| Formula | Space group | Case | Theory | Atomic volume [Å^3/atom] | measured |
|---|---|---|---|---|---|
| La2YLuO6 | P-6m2 | - | PBE0 | 20.3 | - |
| Fe2CoPd3 | P2/m | - | r2SCAN meta-GGA | 13.6 | - |
| CuAu-ordered CuInS2 | P-4m2, #115 | biaxial ε_∥ = +1.5%, (110) plane | SevenNet-l3i5+D3(BJ) (machine-learned potential) | 21.0 | unstrained CuInS2 (I-42d): volume = 21.20 Å³/atom (diffraction) |
| NaPS2 | R3m, #160 | - | r2SCAN meta-GGA | 18.7 | - |
| W2SiP | P4mm | - | HSE06 hybrid DFT | 13.8 | - |
| AlB2-type HfB2 | P6/mmm | - | TPSS | 9.8 | volume = 9.90 Å³/atom (diffraction) |
| MgZn5S6 | Pmm2, #25 | - | r2SCAN meta-GGA | 20.1 | - |
| ordered Cd0.25Hg0.75Te | I-42m, #121 | - | PET-OMAD-S (machine-learned potential) | 34.5 | - |
| Ca6Se4S | C2, #5 | - | r2SCAN+D4 | 27.2 | - |
| Sc2AlHg | Fm-3m, #225 | - | PET-OMat-S (machine-learned potential) | 20.9 | - |
| BaPdLi2 | R-3m, #166 | - | DFT-LDA | 22.8 | - |
| KLiMgTe2 | I-4m2 | - | WC | 30.2 | - |